Task: estimate the DFT (r2SCAN) result for Ba$_2$MnTcO$_6$ (space group #186).
Answer: maximum local magnetic moment 2.32 Bohr magnetons and volume magnetization μ$_{0M}$ 0.00 T

Task: estimate the DFT (r2SCAN) result for BaCuScS3 (space group Cmcm).
Answer: crystal density 4.43 g/cm^3, signed distance to the hull of all other phases (positive above) -75 meV atom⁻¹ and cohesive energy per atom 5.03 eV/atom

Q: What does DFT-PBE give for Y$_2$ZrC$_2$Cl$_2$ (space group #166)?
A: The net magnetization is 0.00 μB/atom.

In the lab, SrMnO3 (P63/mmc) shows a volume of 11.64 Å³/atom (diffraction).
Task: estimate the r²SCAN+U+rVV10 result for SrMnO$_3$ (space group #221).
Answer: mean atomic volume 10.9 Å³ per atom

Q: What does DFT (r2SCAN) give for CrSbO$_4$ (space group #65)?
A: The ΔE$_f$ is -1.94 eV/atom.

Q: What does hybrid DFT (HSE06) give for Cs$_2$SrPbSn$_3$ (space group #11)?
A: The theoretical minimum direct energy gap is 1.44 eV.

As measured, La2O2(SO4) (orthorhombic) has a density of 5.58 g/cm³ (X-ray density).
Q: What does DFT-PBE give for La2O2(SO4) (space group I-42m)?
A: The crystal density is 4.95 g/cm^3 and the cohesive energy per atom is 6.00 eV/atom.

Q: What does r²SCAN0 give for ZrF$_4$ (space group #14)?
A: The net magnetization is 0.00 μB/atom.

Q: What does hybrid DFT (HSE06) give for YbHF (space group #129)?
A: The theoretical minimum direct energy gap is 2.38 eV.

Task: estimate the DFT-PBE result for NaNbF$_6$ (space group #102).
Answer: ΔE$_f$ -3.12 eV/atom

Task: estimate the DFT-PBE result for La$_4$Rh$_3$Te$_4$ (space group #44).
Answer: ΔE$_f$ -1.20 eV/atom

Task: estimate the r²SCAN+rVV10, harmonic result for Li$_3$AsF$_6$ (space group #12).
Answer: r2SCAN wavenumber of the lowest Γ-point optical phonon (negative when imaginary) 36 cm-1, max. phonon frequency at q = 0 (r2SCAN, without NAC) 690 cm-1, lowest cell-doubling phonon frequency (r2SCAN, negative if imaginary) 2 cm-1, r2SCAN imaginary soft-mode frequency (most negative value, 0 if none) 0 cm-1, r²SCAN maximum phonon frequency ω$_{max}$ 714 cm-1 and mean phonon wavenumber at the r²SCAN level 312 cm-1